Computed values

Task: estimate the r2SCAN+U result for CrVO3 (Pnma).
Answer: maximum on-site magnetic moment 2.45 μ_B, saturation magnetization 1.21 T and E(lowest non-FM order) − E(FM) 3.2 meV per magnetic atom

Q: What does r2SCAN+U give for Na2Mn3F12 (R3) (remark: the magnetic order is undecided)?
A: The maximum on-site magnetic moment is 4.15 μ_B, the saturation magnetization is 0.26 T and the E(lowest non-FM order) − E(FM) is -3.9 meV per magnetic atom.

Q: What does r2SCAN+U give for Ba11Co4O20 (P422) (remark: the magnetic order is undecided)?
A: The maximum on-site magnetic moment is 2.95 μ_B, the saturation magnetization is 0.04 T, the abs(P(EF)) is 100 % and the E(lowest non-FM order) − E(FM) is -1 meV per magnetic atom.

Task: estimate the r2SCAN+rVV10 result for Cs3Cm2Br9 (P-3m1).
Answer: maximum on-site magnetic moment 6.68 μ_B, saturation magnetization 0.00 T and E(lowest non-FM order) − E(FM) -1 meV per magnetic atom

Task: estimate the r2SCAN+U result for NaV2F6 (P-31c).
Answer: maximum on-site magnetic moment 2.20 μ_B, saturation magnetization 0.54 T and E(lowest non-FM order) − E(FM) 9 meV per magnetic atom

Task: estimate the GGA-PBE result for MnSbO3 (C2/c).
Answer: maximum on-site magnetic moment 3.44 μ_B, saturation magnetization 0.72 T, abs(P(EF)) 100 % and E(lowest non-FM order) − E(FM) 12 meV per magnetic atom

Q: What does GGA-PBE give for CsFeF3 (Imm2)?
A: The maximum on-site magnetic moment is 3.40 μ_B, the saturation magnetization is 0.49 T and the E(lowest non-FM order) − E(FM) is 3 meV per magnetic atom.
Measurements on CsFeF3 (6H, P63/mmc) find a saturation moment per atom of 0.28 μB.

Task: estimate the r²SCAN result for ordered MnTe0.5Se0.5 (R3m).
Answer: maximum on-site magnetic moment 4.31 μ_B, saturation magnetization 0.00 T and E(lowest non-FM order) − E(FM) -120 meV per magnetic atom

Q: What does r²SCAN give for Gd3O4F (R-3m)?
A: The maximum on-site magnetic moment is 6.85 μ_B, the saturation magnetization is 0.00 T and the E(lowest non-FM order) − E(FM) is -3 meV per magnetic atom.

Task: estimate the r²SCAN result for Nb6Co4Al3 (C2/m).
Answer: maximum on-site magnetic moment 1.53 μ_B, saturation magnetization 0.00 T, abs(P(EF)) 0.0 % and E(lowest non-FM order) − E(FM) -9 meV per magnetic atom

Q: What does r²SCAN give for Sr2CuCoO4 (P42/mcm)?
A: The maximum on-site magnetic moment is 2.17 μ_B, the saturation magnetization is 0.00 T and the E(lowest non-FM order) − E(FM) is -40 meV per magnetic atom.

Q: What does r2SCAN+U give for Ba2CoTi2O7 (P-421m) (remark: the magnetic order is undecided)?
A: The maximum on-site magnetic moment is 2.49 μ_B, the saturation magnetization is 0.00 T and the E(lowest non-FM order) − E(FM) is 0.0 meV per magnetic atom.

Task: estimate the r²SCAN result for Ba2YWO6 (Fm-3m) (remark: the magnetic order is undecided).
Answer: maximum on-site magnetic moment 0.25 μ_B, saturation magnetization 0.00 T, abs(P(EF)) 0.0 % and E(lowest non-FM order) − E(FM) -10 meV per magnetic atom

Q: What does PBE+U give for MnV2O5 (C2/c)?
A: The maximum on-site magnetic moment is 4.16 μ_B, the saturation magnetization is 0.92 T and the E(lowest non-FM order) − E(FM) is 7 meV per magnetic atom.

Q: What does r²SCAN give for Lu3AgN (Pm-3m)?
A: The maximum on-site magnetic moment is 0.11 μ_B, the saturation magnetization is 0.12 T, the abs(P(EF)) is 60 % and the E(lowest non-FM order) − E(FM) is 19.1 meV per magnetic atom.

Task: estimate the r2SCAN+U result for Cs2MnO4 (Cmc21) (remark: the magnetic order is undecided).
Answer: maximum on-site magnetic moment 0.83 μ_B, saturation magnetization 0.08 T and E(lowest non-FM order) − E(FM) 0.0 meV per magnetic atom

Q: What does r2SCAN+rVV10 give for Na3GdF6 (P21/c) (remark: the magnetic order is undecided)?
A: The maximum on-site magnetic moment is 6.83 μ_B, the saturation magnetization is 0.58 T and the E(lowest non-FM order) − E(FM) is 0.0 meV per magnetic atom.

Q: What does r2SCAN+U+rVV10 give for Co3CrI8 (Cc)?
A: The maximum on-site magnetic moment is 3.72 μ_B, the saturation magnetization is 0.00 T and the E(lowest non-FM order) − E(FM) is -9 meV per magnetic atom.

Q: What does r²SCAN give for Sc6IrTe2 (P-62m)?
A: The maximum on-site magnetic moment is 0.08 μ_B, the saturation magnetization is 0.05 T, the abs(P(EF)) is 6 % and the E(lowest non-FM order) − E(FM) is 1 meV per magnetic atom.

Q: What does r²SCAN give for CsCrCl3 (I4/mmm)?
A: The maximum on-site magnetic moment is 3.37 μ_B, the saturation magnetization is 0.00 T and the E(lowest non-FM order) − E(FM) is -63 meV per magnetic atom.
In the lab, CsCrCl3 (phase not stated) shows an ordered moment of 3.2 μB (for Cr, neutron diffraction).

Q: What does r2SCAN+rVV10 give for CsMnO2 (Cmcm)?
A: The maximum on-site magnetic moment is 3.05 μ_B, the saturation magnetization is 0.00 T and the E(lowest non-FM order) − E(FM) is -67 meV per magnetic atom.

Task: estimate the GGA-PBE result for LiCoF4 (P21/c).
Answer: maximum on-site magnetic moment 2.86 μ_B, saturation magnetization 0.00 T and E(lowest non-FM order) − E(FM) -5 meV per magnetic atom
Experimentally, it has an ordered moment of 3.62 μB (for Co, at 2 K, by neutron diffraction, on a powder).

Q: What does HSE give for Cs2V2HF5 (Amm2)?
A: The maximum on-site magnetic moment is 1.99 μ_B, the saturation magnetization is 0.00 T and the E(lowest non-FM order) − E(FM) is -155 meV per magnetic atom.

Task: estimate the r²SCAN result for V(OH)2 (P-3m1).
Answer: maximum on-site magnetic moment 2.23 μ_B, saturation magnetization 0.00 T and E(lowest non-FM order) − E(FM) -69 meV per magnetic atom